First-principles data

At the r²SCAN+D3(BJ)-ATM level, MgScAu2Si2 (space group P-6m2) shows a density of states within about 0.2 eV of the Fermi energy of 0.312 states/eV per atom.
According to vdW-DF3-opt1, HfZrNi2 (space group Amm2) has a density of states within about 0.2 eV of the Fermi energy of 0.641 states/eV per atom and a mean carrier speed at the Fermi energy of 3.265 10⁵ m/s.
According to HSE06, Zr3HfN4 (space group Pmm2) has a density of states within about 0.2 eV of the Fermi energy of 0.193 states/eV per atom.
At the TM level, Au5Cu3 (space group P4/mmm) shows a density of states within about 0.2 eV of the Fermi energy of 0.305 states/eV per atom.
According to optB88-vdW, YScHf (space group I4mm) has a density of states within about 0.2 eV of the Fermi energy of 1.540 states/eV per atom and a mean carrier speed at the Fermi energy of 2.281 10⁵ m/s.
At the HSE06 level, V4CN3 (space group Cmm2) (on the lattice of Ta4CN3) shows a density of states within about 0.2 eV of the Fermi energy of 0.554 states/eV per atom.
According to HSEsol, SrLaIr (space group Cmcm) has a density of states within about 0.2 eV of the Fermi energy of 0.609 states/eV per atom.
At the GAM level, BaRuP (space group P4/nmm) shows a density of states within about 0.2 eV of the Fermi energy of 0.560 states/eV per atom.
According to HISS, D022 VPd3 ((001) biaxial strain, ε = -1%) has a density of states within about 0.2 eV of the Fermi energy of 0.281 states/eV per atom, a spin polarisation of the electronic states near the Fermi level of -28.74 % and a largest atomic spin magnetic moment of 2.436 Bohr magnetons.
According to r²SCAN+rVV10, CrRh4 (space group I4/m) (-0.5% [100] uniaxial strain) has a density of states within about 0.2 eV of the Fermi energy of 0.944 states/eV per atom, a spin polarisation of the electronic states near the Fermi level of 24.80 % and a largest atomic spin magnetic moment of 2.825 Bohr magnetons.
According to HSE12s, TaIrRhIn (space group I-4m2) (in the unit cell of ZrIrRhIn) has a density of states within about 0.2 eV of the Fermi energy of 0.243 states/eV per atom and a mean carrier speed at the Fermi energy of 3.209 10⁵ m/s.
According to PBEsol, AuSi (space group Pnma) has a density of states within about 0.2 eV of the Fermi energy of 0.428 states/eV per atom.
At the LDA level, ZrPtSSe3 (space group P3m1) shows a density of states within about 0.2 eV of the Fermi energy of 0.191 states/eV per atom.
According to LDA, Mn2P (dimanganese phosphide) (space group I4/mcm) has a density of states within about 0.2 eV of the Fermi energy of 1.155 states/eV per atom.
At the r²SCAN+SOC level, TiRhAg2 (space group I4/mmm) (at 4.5 GPa) shows a density of states within about 0.2 eV of the Fermi energy of 0.411 states/eV per atom.
According to LDA, ScTiAuGa (space group P4mm) has a density of states within about 0.2 eV of the Fermi energy of 0.871 states/eV per atom and a mean carrier speed at the Fermi energy of 2.943 10⁵ m/s.
At the SOGGA level, Mo4GaC2As (space group P-6m2) shows a density of states within about 0.2 eV of the Fermi energy of 0.581 states/eV per atom.
According to PBEsol, Fr4BiAsN4 (space group Fmm2) has a density of states within about 0.2 eV of the Fermi energy of 0.266 states/eV per atom.
At the WC level, HfCoNiSi3 (space group R3m) (P = 2 GPa) shows a density of states within about 0.2 eV of the Fermi energy of 0.347 states/eV per atom.
According to HISS, Ta2ZrMoC4 (space group Pmmm) has a density of states within about 0.2 eV of the Fermi energy of 0.251 states/eV per atom.
According to r2SCAN, L12 FePt3 (space group Pm-3m) ((001) biaxial strain, ε = +0.8%) (remark: not the ground state) has a density of states within about 0.2 eV of the Fermi energy of 0.716 states/eV per atom, a mean carrier speed at the Fermi energy of 4.280 10⁵ m/s, a spin polarisation of the electronic states near the Fermi level of -24.58 %, a largest atomic spin magnetic moment of 3.581 Bohr magnetons, a ΔE vs. the undeformed cell of 1.432 meV/atom and a mean biaxial stress (tension positive) of 2.067 GPa. In experiments on unstrained FePt3 (Pm-3m), the ordered moment is 3.3 μB (for Fe, neutron diffraction).
According to vdW-DF3-opt1, Ta4WMoPt2 (space group Amm2) has a density of states within about 0.2 eV of the Fermi energy of 0.753 states/eV per atom.
At the HISS level, V3B4 (space group Immm) (-2% uniaxial strain along [100]) shows a density of states within about 0.2 eV of the Fermi energy of 0.263 states/eV per atom, a ΔE vs. the undeformed cell of 7.302 meV/atom and an applied uniaxial stress (σ > 0 for tension) of -14.49 GPa.
At the vdW-DF-C09 level, PbGe2 (space group I4_1/amd) (in the unit cell of SnGe2) shows a density of states within about 0.2 eV of the Fermi energy of 0.136 states/eV per atom.
According to rev-vdW-DF2, TaHfW3 (space group I4mm) has a density of states within about 0.2 eV of the Fermi energy of 0.868 states/eV per atom.
At the PBEsol level, blue gold (AuIn2) (-1.6% [111] uniaxial strain) shows a density of states within about 0.2 eV of the Fermi energy of 0.343 states/eV per atom, a mean carrier speed at the Fermi energy of 11.54 10⁵ m/s, a ΔE vs. the undeformed cell of 0.857 meV/atom and an applied uniaxial stress (σ > 0 for tension) of -1.006 GPa.
According to PBEsol+SOC, Ta2V2WCr (space group P4mm) has a density of states within about 0.2 eV of the Fermi energy of 1.127 states/eV per atom.
According to LDA, TiIr4Pt (space group F-43m) has a density of states within about 0.2 eV of the Fermi energy of 1.307 states/eV per atom.
According to MS-PBEl, CuNi2InSb (space group P3m1) has a density of states within about 0.2 eV of the Fermi energy of 0.358 states/eV per atom.
According to mBEEF, Ta5Fe (space group P4/mmm) ((100) biaxial strain, ε = -1.2%) has a density of states within about 0.2 eV of the Fermi energy of 0.907 states/eV per atom, a spin polarisation of the electronic states near the Fermi level of 7.22 % and a largest atomic spin magnetic moment of 1.602 Bohr magnetons.
According to vdW-DF-C09, Sr2Zn4AlGaGe2 (space group Amm2) has a density of states within about 0.2 eV of the Fermi energy of 0.222 states/eV per atom.
According to r²SCAN+D3(BJ)-ATM, CdI2-type titanium(IV) telluride (+3% shear deformation between [1-100] and [11-20]) has a density of states within about 0.2 eV of the Fermi energy of 0.427 states/eV per atom, a mean carrier speed at the Fermi energy of 3.924 10⁵ m/s, a ΔE vs. the undeformed cell of 2.294 meV/atom and a shearing stress (τ) of 0.926 GPa.